[PBEsol] GeBiSbSe4, two-dimensional crystal: CBM depth below vacuum = 4.83 eV
[PBEsol] Li2VBiO6 (R3), +2% biaxial strain in the (0001) plane: calculated Eg^dir = 1.190 eV
[r²SCAN] 19H-SiC, +1.5% (11-20) biaxial strain: effective mass of electrons = 0.42 m_0 [expt.: unstrained SiC (phase not stated): electron mass 0.6 m_e (mean value)]
[PBE] MnGe3S2Se2 (Imm2, no. 44): lattice parameter a = 5.490 angstrom, b-axis length = 5.524 angstrom, c = 10.96 angstrom, density = 4.943 g/cm³, mean nearest-neighbor separation = 2.620 angstrom, shortest center-to-vertex distance in the Mn coordination polyhedron = 2.505 angstrom
[PBEsol] ordered Cd0.5Zn0.5CuO2 (Pmm2, no. 25): formation energy per atom = -0.74 eV per atom
[r2SCAN+D3(BJ)] Sn2ReTaS8 (Pmm2, no. 25): mean density of states in a window of roughly ±0.4 eV centred on EF = 0.263 states/eV per atom
[PBE] Co3Mn3AsSbP (P-6, no. 174): lattice parameter a = 6.164 angstrom, c = 3.607 angstrom, density = 7.966 g/cm³, mean nearest-neighbor separation = 2.341 angstrom, shortest center-to-vertex distance in the Mn coordination polyhedron = 2.453 angstrom, longest center-to-vertex distance in the Mn coordination polyhedron = 3.100 angstrom
[PBEsol] BAs (F-43m, no. 216), cell parameters taken from BP (remark: without LO-TO splitting): ω_max(Γ) = 819 1/cm [expt.: unstrained BAs (zinc blende, F-43m): highest zone-centre phonon 698 cm⁻¹ (single crystal, 294 K, Raman spectroscopy)]
[rev-vdW-DF2] SbB3N4 (P-6m2, no. 187): density = 3.855 g/cm³, mean nearest-neighbor separation = 1.737 angstrom, lattice parameter a = 3.007 angstrom, c = 11.56 angstrom, average distance from the Sb site to its 3 nearest neighbors = 1.736 angstrom
[PBE] ordered Ga0.5Al0.5Sb (Cm, no. 8), -2% (001) biaxial strain: atomic volume = 23.3 Å^3/atom
[WC] ScVSi2 (Pmc21), +1.5% uniaxial strain along [001]: mean density of states in a window of roughly ±0.2 eV centred on EF = 0.372 states/eV per atom
[PBEsol] LaPd2Ga3 (P6/mmm): formation energy per atom = -0.79 eV per atom
[PET-MAD-S 1.6 (machine-learned potential)] Sn3CuAu2 (P63/mcm, no. 193): formation energy per atom = -0.06 eV per atom
[LDA] PtSe (Fm-3m, no. 225): mean density of states in a window of roughly ±0.2 eV centred on EF = 0.506 states/eV per atom, avg. Fermi velocity vF = 10.85 10⁵ m/s
[r2SCANh] ZrAl2PbO6 (R32, no. 155): calculated band gap = 3.29 eV
[SevenNet-0 (machine-learned potential)] BaLiF3 (Pm-3m, no. 221): formation energy per atom = -3.47 eV per atom